According to vdW-DF-C09, rhombohedral PtTe (R-3m, rhombohedral) has an electronic density of states near the Fermi level (within about 0.2 eV) of 0.465 states/eV per atom and a Fermi-surface average of vF of 8.037 10⁵ m/s.
According to HSE06, Pb2Se3 (R-3c) (+1% biaxial strain in the (0001) plane) has an electronic density of states near the Fermi level (within about 0.2 eV) of 0.647 states/eV per atom.
According to rMS-RPBEl, hexagonal BaMgSi (P63/mmc, hexagonal) has a ΔEf of -0.31 eV per atom.
Experimentally, unstrained Cu4Ti3 (I4/mmm) has an ordered moment of 0.17 μB (single crystal, for Ti, 5 K, single-crystal neutron diffraction). According to PBEsol+SOC, tetragonal Cu4Ti3 (I4/mmm, tetragonal) (+2.4% (001) biaxial strain, out-of-plane dimension fixed) has an electronic density of states near the Fermi level (within about 0.2 eV) of 0.538 states/eV per atom, a maximum site-projected spin moment of 0.286 Bohr magnetons and a max. abs. orbital moment on a single atom of 0.003 Bohr magnetons.
At the PBEsol level, tetragonal CCoLa2Pt (P4/mmm, tetragonal) shows a bulk modulus B of 113 GPa.
According to PET-OMAD-S (machine-learned potential), orthorhombic Au2YZn5 (Immm, orthorhombic) has a bulk modulus B of 96 GPa.
At the r2SCAN level, orthorhombic Cu7Pd2Sn3 (Imm2, orthorhombic) shows an electronic density of states near the Fermi level (within about 0.4 eV) of 0.304 states/eV per atom.
At the OFR2 level, orthorhombic arsenic monosulfide (AsS) (Cmc21, orthorhombic) (at 4.5 GPa) shows an electronic density of states near the Fermi level (within about 0.4 eV) of 0.354 states/eV per atom.
At the r2SCAN level, Ir4CoAl5 (P4/mmm) (+2.4% biaxial strain in the (001) plane) shows an electronic density of states near the Fermi level (within about 0.2 eV) of 0.184 states/eV per atom, a spin polarization near the Fermi level of 21.12 %, a maximum site-projected spin moment of 0.821 Bohr magnetons and an average in-plane stress (tensile positive) of 9.983 GPa.
At the PBEsol level, AlB2-type chromium diboride (-1.5% isotropic strain within the (0001) plane) shows a total magnetic moment per atom of 0.25 Bohr magnetons per atom.
In experiments on Co3Ti (Pm-3m), the volume is 11.38 Å³/atom (diffraction). At the EAM (force field) level, L12 Co3Ti shows a mean atomic volume of 12.6 Å3/atom.
According to rev-vdW-DF2, trigonal H2Hg2O3 (P-3m1, trigonal) has an electronic density of states near the Fermi level (within about 0.2 eV) of 0.284 states/eV per atom.
At the SevenNet-l3i5 (machine-learned potential) level, tetragonal IrNi8 (I4/mmm, tetragonal) shows a bulk modulus B of 238 GPa.
At the HSE06 level, cubic PbSnV6 (Pm-3, cubic) (remark: doubtful: the cells may be in different spin or electronic states, so their differences needn't come from the stated change) shows an electronic density of states near the Fermi level (within about 0.2 eV) of 0.743 states/eV per atom.
According to PET-OMat-S (machine-learned potential), tetragonal MnRu3Ta2 (P4/mmm, tetragonal) has a C44 of 88.82 GPa, a Poisson's ratio (Voigt–Reuss–Hill average) of 0.320, a longitudinal sound velocity vl (polycrystalline) of 5.072 km s⁻¹, a polycrystalline transverse sound velocity of 2.612 km s⁻¹ and a Debye temperature ΘD from the average sound velocity of 349.9 K.
According to HSE12s, hexagonal MnNi5 (P-62m, hexagonal) (-2.25% isotropic strain within the (0001) plane) (remark: doubtful) has a strain energy Es of 11.74 meV/atom and an average in-plane stress (tensile positive) of -6.493 GPa.
According to PBEsol, tetragonal AgCo4 (I4/m, tetragonal) has a unit-cell edge length a of 5.673 angstrom, a length of lattice vector c of 3.614 angstrom, a crystal density of 9.814 g/cc, a mean nearest-neighbour distance of 2.419 angstrom, a smallest first-neighbour distance of silver of 2.564 angstrom and a first-shell Ag bond distance (max.) of 2.584 angstrom.
In the lab, SnSe2 (P-3m1) shows a volume of 25.64 Å³/atom (diffraction). At the rVV10 level, hexagonal tin diselenide (SnSe2) (P63/mmc, hexagonal) shows a mean atomic volume of 26.3 Å3/atom.
According to r2SCAN+rVV10, monoclinic Pt3S8Sn (C2/m, monoclinic) (-1.2% isotropic strain within the (100) plane) has a strain energy Es of 3.695 meV/atom and an average in-plane stress (tensile positive) of -2.470 GPa.
At the r2SCAN level, tetragonal Na4O5U (I4/m, tetragonal) (ε_[001] = +2.25%, uniaxial) shows an average transverse strain of -0.752 %.
According to r2SCAN, InGaTe2 (I222) has a computed bandgap of 0.00 eV.
According to HSE06, tetragonal Ag2Pd3 (P4/mmm, tetragonal) (-1% isotropic strain within the (001) plane) has a mean atomic volume of 15.8 Å3/atom.
According to WC, tetragonal CoIn2Ir (P4/mmm, tetragonal) has an electronic density of states near the Fermi level (within about 0.2 eV) of 0.398 states/eV per atom, a Fermi-surface average of vF of 4.826 10⁵ m/s, a spin polarization near the Fermi level of 16.60 % and a maximum site-projected spin moment of 0.666 Bohr magnetons.
According to PBEsol+DMFT, BaPd2Ga (R-3m) (-1.5% biaxial strain in the (0001) plane) has a largest long-lived d-shell local moment in the paramagnetic state of 0.004 Bohr magnetons, a max. d-shell μ_inst of 0.604 Bohr magnetons and a mass enhancement factor of 1.006.
At the r2SCAN level, orthorhombic AsB7N3P3 (Imm2, orthorhombic) (ε_[001] = +2.4%, uniaxial) shows a mean atomic volume of 9.4 Å3/atom.
At the MACE-MPA-0 (machine-learned potential) level, monoclinic Cd6STe5 (C2/m, monoclinic) shows a G_VRH of 11.69 GPa, a VRH-averaged elastic modulus E of 30.23 GPa, a Poisson's ratio (Voigt–Reuss–Hill average) of 0.293, a longitudinal sound velocity vl (polycrystalline) of 2.482 km s⁻¹, a polycrystalline transverse sound velocity of 1.343 km s⁻¹ and a Debye temperature ΘD from the average sound velocity of 145.7 K.
At the HSE12 level, monoclinic Br7STa3 (Cm, monoclinic) (ε_[010] = +3%, uniaxial) shows a computed bandgap of 1.86 eV.
At the r2SCAN level, Zn7Cu (Fmmm) (-1.5% biaxial strain in the (010) plane) shows a mean atomic volume of 13.6 Å3/atom.
At the RPA@r2SCAN level, orthorhombic ruthenium diboride (RuB2) (Pmmn, orthorhombic) shows a ΔEf of -0.26 eV per atom.
At the r2SCAN+rVV10 level, trigonal Hf3Se7SnTe (P3m1, trigonal) (+2.4% (0001) biaxial strain, out-of-plane dimension fixed) shows a computed bandgap of 0.00 eV.
At the LDA level, hexagonal Mg7Sn (P-6m2, hexagonal) (remark: doubtful) shows an electronic density of states near the Fermi level (within about 0.2 eV) of 0.444 states/eV per atom.
At the LDA (VWN) level, hexagonal CaFe5 (P6/mmm, hexagonal) shows a total magnetic moment per atom of 1.85 Bohr magnetons per atom.